Calculated properties

Measurements on ZrN (Fm-3m) find a = 4.56 Å (NaCl type).
Q: What does revPBE give for rock-salt ZrN?
A: The lattice constant a is 4.612 Å.

Task: estimate the GGA-PBE result for Ag3PO4 (P-43n).
Answer: calculated bandgap 0.16 eV

Experimentally, ZnGeP2 (I-42d) has a formation enthalpy of -96.7 kJ/mol.
Q: What does r2SCAN+D3 give for chalcopyrite ZnGeP2 (I-42d, tetragonal)?
A: The formation energy per atom is -0.28 eV/atom.

Experiment gives LiNiPO4 (Pnma) an optical gap of 5.1 eV (powder, main absorption edge in diffuse reflectance).
Task: estimate the MS2 result for olivine-type LiNiPO4.
Answer: calculated direct band gap 3.26 eV

As measured, MoBr3 (Pmmn) has a volume of 28.70 Å³/atom (298 K, diffraction).
Q: What does r2SCAN0 give for MoBr3 (Pmmn)?
A: The cell volume per atom is 31.9 Å3/atom.

Task: estimate the revPBE result for MoOCl2 (C2/m, monoclinic) (remark: it relaxed far from the starting structure).
Answer: μ_spin(Mo) 0.00 μ_B

In experiments on P4O10 (R3c), the formation enthalpy is -360 kcal/mol for P2O5 (M form, 291 K, from white P, combustion calorimetry).
Task: estimate the r²SCAN result for hexagonal P4O10 (R3c, rhombohedral).
Answer: formation energy per atom -2.08 eV/atom

Task: estimate the LAK result for Co3S4 (Fd-3m, cubic) (remark: in its own antiferromagnetic order).
Answer: total magnetic moment per atom 0.00 μB/atom

Q: What does vdW-DF2 give for Heusler Ni2NbGa (Fm-3m)?
A: The cell volume per atom is 14.4 Å3/atom.

Q: What does AM05 give for Bi2CdS4 (C2/m, monoclinic)?
A: The cell volume per atom is 24.4 Å3/atom.

In experiments on SrTe (Fm-3m), the bulk modulus is 40 GPa.
Task: estimate the rVV10 result for B1 SrTe.
Answer: incompressibility 34 GPa

Task: estimate the r2SCANh result for rock-salt UO.
Answer: μ_spin(U) 1.79 μ_B

In the lab, CrSi (P213) shows a formation enthalpy of -53.3 kJ/mol (298 K, Knudsen effusion mass spectrometry).
Task: estimate the SCAN result for B20 CrSi.
Answer: formation energy per atom -0.17 eV/atom

In the lab, NaAlGe (P4/nmm) shows a = 4.163, c = 7.415 Å (anti-PbFCl type, tetragonal, XRD).
Q: What does r²SCAN give for NaAlGe (P4/nmm, tetragonal)?
A: The lattice constant a is 4.144 Å and the unit cell dimension c is 7.357 Å.

In experiments on K3Mo10O30 (C2/m), the volume is 14.08 Å³/atom (diffraction).
Q: What does DFT-LDA give for potassium blue bronze (K3Mo10O30)?
A: The cell volume per atom is 13.3 Å3/atom.

In the lab, CsCl (Pm-3m) shows a highest zone-centre phonon of 101 cm⁻¹ (film, far-infrared transmission).
Task: estimate the PBE0 result for α-CsCl (remark: without LO-TO splitting).
Answer: highest phonon wavenumber at q = 0 (without LO–TO splitting) 81 cm^-1